Calculated properties

1T-niobium(IV) selenide, -0.75% uniaxial strain along [1-100] by r²SCAN+D3(BJ) => volume 22 Å³ per atom [experiment: unstrained NbSe2 (P-6m2): volume = 21.56 Å³/atom (diffraction)]
monoclinic molybdenum(III) iodide [C2/m, monoclinic] by rVV10 => volume 34 Å³ per atom